Computed values

Formula  Symmetry  System  Method  Remark  Result  observed
Ti-Pd-In compound TiPdIn  #194  (10-10) facet, thickness t = 16.0 Å  TASK  -  density of states within about 0.2 eV of the Fermi level 0.740 states/eV per atom  -
TaZn3  P63/mmc  (0001) surface, 6.7 Å film  r²SCAN+SOC  -  density of states within about 0.2 eV of the Fermi level 0.911 states/eV per atom  -
NbSe2  P63/mmc  Pt substituting for Nb (site 2 of 2), 1 in 16  OFR2  doubtful: the cells may differ in a second way, such as a distortion that only some of them made, so their differences needn't come from the stated change  density of states within about 0.4 eV of the Fermi level 0.519 states/eV per atom  -
BaH2SiP4O14  P-1  -  HSE06  -  lattice constant a 4.639 Å; lattice constant b 6.645 Å; lattice constant c 9.181 Å  a = 4.61, b = 6.595, c = 8.975 Å (on the paper's own axes)
Mg-Au-Zn compound Mg4AuZn3  #166  (10-10) facet, thickness t = 5.3 Å  PBEsol  -  surface energy 0.83 J/m²  -
Ni4Zn3Ge  I4/mmm  (100) surface, 9.6 Å film  PBEsol  -  work function 4.78 eV  -
V-Mo-Cr compound V2MoCr  #123  neutral point defect Va_{V}, 32 atoms per supercell, pure elements as reference  N12  doubtful: it includes the strain energy of another functional's geometry  defect formation energy 3.59 eV  -
HfZr2Ti3N6 (hafnium zirconium titanium nitride)  #10  neutral point defect C_{i}, cell size N_atoms = 24  PBEsol  -  density of states within about 0.4 eV of the Fermi level 0.359 states/eV per atom  -
K2MnI5 (potassium manganese iodide)  #107  (1 0 0) facet, thickness t = 12.5 Å  HSE06  -  electron affinity 5.76 eV  -
SnPtO4 (tin platinum oxide)  #12  isolated sheet, number of layers: 1  HSE06+D3  -  mean electron mass 0.59 electron masses  -
IrCo2Ni  P4/mmm  -  PBEsol  -  density of states within about 0.4 eV of the Fermi level 1.339 states/eV per atom; spin polarisation near the Fermi level -16.85 %; largest spin moment on one atom 1.569 μB  -
Fe4PdNi7  P-1  (001) surface, 6.1 Å film  EAM (force field)  -  surface energy 1.55 J/m²  -
Mg-In compound Mg2In7  #162  (0001) facet, thickness t = 14.6 Å  HSE06  -  calculated band gap 0.00 eV  -
K2AuBr4 (potassium gold bromide)  #123  -  PBEsol  -  energy of formation -1.19 eV per atom  -
Mg-Zn-Al compound Mg2Zn3Al2  #12  (1 0 0) facet, thickness t = 9.1 Å  optB88-vdW  -  work function 4.13 eV  -
TiWP2  P-3m1  (10-10) surface, 11.0 Å film  TM  -  density of states within about 0.2 eV of the Fermi level 0.755 states/eV per atom  -
silver(II) fluoride(1 0 0) slab  #140  thickness t = 8.3 Å  HSE06  -  electron affinity 7.29 eV  -
GaInPSb  #156  -  LDA  -  density of states within about 0.4 eV of the Fermi level 0.172 states/eV per atom  -
Ba-Pd-Ga compound BaPd2Ga  #166  (11-20) facet, thickness t = 4.4 Å  HSEsol+SOC  doubtful  density of states within about 0.2 eV of the Fermi level 0.539 states/eV per atom  -
Cu3Au-type Pt3Ti  -  point defect Ta_{Ti}, 1 of 8 replaced  PBEsol  -  substitution energy 1.04 eV  -
cubic inverse perovskite SnBa3N  -  neutral point defect V_{N}, 40 atoms per supercell, pure elements as reference  HSE06  doubtful: it includes the strain energy of another functional's geometry  defect formation energy -2.36 eV  -
Cd2MnHgTe4 (cadmium manganese mercury telluride)  #25  point defect Fe_{Mn}, 1 of 4 replaced  HSE06  -  calculated widest gap near the Fermi level 1.423 eV; calculated gap between filled and empty levels 1.423 eV; net spin moment of the cell 1 μB; largest spin moment on one atom 4.601 μB  -
ScGaAl4N6 (scandium gallium aluminum nitride)  #156  neutral point defect V_{Al} (site 3 of 4), cell size N_atoms = 36  TASK  -  net spin moment of the cell 2.987 μB; largest spin moment on one atom 0.624 μB  -
Al2Ga3N2Sb3(0 1 0) slab  #8  thickness t = 7.7 Å  HSE06  -  electron affinity 3.59 eV  -
Mn-Co-In compound MnCo2In  #225  -  MACE-MPA-0 (machine-learned potential)  -  volume 13.7 Å³ per atom  -
ScIn2Ga3N6 (scandium indium gallium nitride)  #8  neutral point defect In_{Ga} (site 1 of 3), 36 atoms per supercell, pure elements as reference  PBEsol  -  defect formation energy 1.20 eV  -
Pd-Au-Sn compound Pd8AuSn6  #148  neutral point defect Pd_{i}, 30 atoms per supercell, pure elements as reference  HSE06  doubtful: it includes the strain energy of another functional's geometry  defect formation energy -1.17 eV  -
Ba-Ir-Pd-In compound Ba2IrPdIn4  #38  (0 1 0) facet, thickness t = 9.0 Å  PBEsol  -  density of states within about 0.2 eV of the Fermi level 0.583 states/eV per atom  -
Pt-Ni-Ga compound PtNiGa  #12  (1 0 0) facet, thickness t = 12.0 Å  HSE06  -  density of states within about 0.2 eV of the Fermi level 0.432 states/eV per atom  -
HfMoSn3Se10 (hafnium molybdenum tin selenide)  #8  isolated sheet, number of layers: 1  rVV10  doubtful  ionization potential 5.56 eV  -
La2Rh3Ge (lanthanum rhodium germanide)  #194  (10-10) facet, thickness t = 9.7 Å  PBEsol  -  surface energy 1.40 J/m²  -
Mg-Rh-Pt-Au compound Mg4Rh2PtAu  #166  -  PBEsol  -  lowest optical phonon at the zone centre (negative if imaginary) 78.48 cm⁻¹  -